DFT results

Calculations on FeGe15Te8Se8 (space group P1) with r²SCAN yield a largest atomic moment of 3.34 μB, a magnetisation of 0.00 T and a lead of parallel spins over the best other order of -7 meV per magnetic atom.
With r²SCAN, we obtain for intermetallic FeRh<sub>2</sub>Cd (space group P4/mmm) a largest atomic moment of 3.42 μB, a magnetisation of 0.91 T, a size of the spin polarisation at Fermi level of 26 % and a lead of parallel spins over the best other order of 85 meV per magnetic atom.
Calculations on intermetallic CoNiPt<sub>2</sub> (space group P4/mmm) with r²SCAN yield a largest atomic moment of 2.19 μB, a magnetisation of 0.82 T, a size of the spin polarisation at Fermi level of 68 % and a lead of parallel spins over the best other order of 34 meV per magnetic atom.
With r2SCAN+U, we obtain for LiCa<sub>3</sub>Co<sub>16</sub>O<sub>32</sub> (lithium calcium cobalt oxide) (space group P1) (remark: the magnetic order is undecided) a largest atomic moment of 3.01 μB and a magnetisation of 0.02 T.
Calculations on CaNbO<sub>3</sub> (calcium niobium oxide) (space group Pnma) with HSE06 yield a largest atomic moment of 0.42 μB and a magnetisation of 0.00 T.
Calculations on Ni2GaO4 (space group Fd-3m) with r²SCAN yield a largest atomic moment of 1.33 μB, a magnetisation of 0.51 T, a size of the spin polarisation at Fermi level of 100 % and a lead of parallel spins over the best other order of 18 meV per magnetic atom.
Calculations on AuBe5-type ZrNi5 (space group F-43m) with r²SCAN yield a largest atomic moment of 0.70 μB, a magnetisation of 0.25 T, a size of the spin polarisation at Fermi level of 61 % and a lead of parallel spins over the best other order of 63 meV per magnetic atom.
Experiment gives Co2FeSi (Fm-3m) an ordered moment of 2.6 μB (L2_1 full Heusler, for Fe, 300 K, XMCD at L2) and a saturation magnetisation of 1.546 T (bulk). With r²SCAN, we obtain for Heusler Co<sub>2</sub>FeSi a largest atomic moment of 3.10 μB, a magnetisation of 1.59 T, a size of the spin polarisation at Fermi level of 71 % and a lead of parallel spins over the best other order of 185 meV per magnetic atom.
With r²SCAN, we obtain for VMo<sub>12</sub>Si<sub>23</sub> (vanadium molybdenum silicide) (space group P1) (remark: the magnetic order is undecided) a largest atomic moment of 1.23 μB, a magnetisation of 0.03 T, a size of the spin polarisation at Fermi level of 66 % and a lead of parallel spins over the best other order of 0.0 meV per magnetic atom.
Calculations on Sc15Mo8ReO48 (space group Fmm2) with r²SCAN (remark: the magnetic order is undecided) yield a largest atomic moment of 1.10 μB, a magnetisation of 0.06 T and a lead of parallel spins over the best other order of 0.0 meV per magnetic atom.
With r2SCAN+rVV10, we obtain for Y<sub>3</sub>Te<sub>2</sub> (yttrium telluride) (space group P-3m1) (remark: the magnetic order is undecided) a largest atomic moment of 0.14 μB, a magnetisation of 0.04 T, a size of the spin polarisation at Fermi level of 42 % and a lead of parallel spins over the best other order of 3 meV per magnetic atom.
With r²SCAN, we obtain for RuZr3Ba2F20 (space group P1) (remark: the magnetic order is undecided) a largest atomic moment of 1.13 μB, a magnetisation of 0.06 T and a lead of parallel spins over the best other order of 0.0 meV per magnetic atom.
With optB86b-vdW, we obtain for La<sub>2</sub>N (lanthanum nitride) (space group R-3m) (remark: the magnetic order is undecided) a largest atomic moment of 0.03 μB, a magnetisation of 0.04 T and a size of the spin polarisation at Fermi level of 6 %.
In the lab, YFeAl (MgZn2 type, P63/mmc) shows a saturation moment per atom of 0.033 μB. Calculations on intermetallic YFeAl (space group Imma) with r²SCAN (remark: the magnetic order is undecided) yield a largest atomic moment of 2.76 μB, a magnetisation of 0.00 T, a size of the spin polarisation at Fermi level of 0.00 % and a lead of parallel spins over the best other order of -4 meV per magnetic atom.
With r2SCAN+U, we obtain for MgMo<sub>2</sub>O<sub>4</sub> (magnesium molybdenum oxide) (space group Fd-3m) a largest atomic moment of 1.75 μB, a magnetisation of 0.00 T and a lead of parallel spins over the best other order of -217 meV per magnetic atom.
With r2SCAN+rVV10, we obtain for Ag8Hg16In7RuSe32 (space group P1) (remark: the magnetic order is undecided) a largest atomic moment of 0.47 μB, a magnetisation of 0.00 T, a size of the spin polarisation at Fermi level of 0.00 % and a lead of parallel spins over the best other order of -3 meV per magnetic atom.
Calculations on Sc<sub>4</sub>CoAs (scandium cobalt arsenide) (space group P4/mcc) with r²SCAN yield a largest atomic moment of 1.04 μB, a magnetisation of 0.00 T and a size of the spin polarisation at Fermi level of 0.00 %.
Calculations on TaFeAs (tantalum iron arsenide) (space group Pnma) with r²SCAN yield a largest atomic moment of 1.49 μB, a magnetisation of 0.00 T, a size of the spin polarisation at Fermi level of 0.00 % and a lead of parallel spins over the best other order of -54 meV per magnetic atom.
Calculations on NdMnO4 (space group P21/c) with r²SCAN (remark: 4f moments left out; the magnetic order is undecided) yield a largest atomic moment of 1.47 μB, a magnetisation of 0.30 T and a lead of parallel spins over the best other order of -1 meV per magnetic atom.
Calculations on V<sub>5</sub>Si<sub>4</sub> (vanadium silicide) (space group P4<sub>1</sub>2<sub>1</sub>2) with r²SCAN yield a largest atomic moment of 0.94 μB, a magnetisation of 0.19 T, a size of the spin polarisation at Fermi level of 28 % and a lead of parallel spins over the best other order of 8 meV per magnetic atom.
Experimentally, CeRhAl4Si2 (P4/mmm) has an ordered moment of 1.14 μB (tetragonal KCu4S3 type, for Ce, 3.2 K, neutron powder diffraction). With r²SCAN, we obtain for CeRhAl4Si2 (space group P4/mmm) (remark: the magnetic order is undecided) a largest atomic moment of 0.91 μB, a magnetisation of 0.08 T, a size of the spin polarisation at Fermi level of 3 % and a lead of parallel spins over the best other order of 0.0 meV per magnetic atom.
Calculations on Sc<sub>3</sub>As<sub>2</sub> (scandium arsenide) (space group Pnma) with r²SCAN (remark: the magnetic order is undecided) yield a largest atomic moment of 0.17 μB, a magnetisation of 0.10 T, a size of the spin polarisation at Fermi level of 5 % and a lead of parallel spins over the best other order of 3 meV per magnetic atom.
With r²SCAN, we obtain for BaCuSi2O6 (space group I41/acd) a largest atomic moment of 0.67 μB, a magnetisation of 0.00 T and a lead of parallel spins over the best other order of -6 meV per magnetic atom.
With r2SCAN+U+rVV10, we obtain for ZnFeSi<sub>2</sub>O<sub>6</sub> (space group C2/c) a largest atomic moment of 3.43 μB, a magnetisation of 0.00 T and a lead of parallel spins over the best other order of -1 meV per magnetic atom.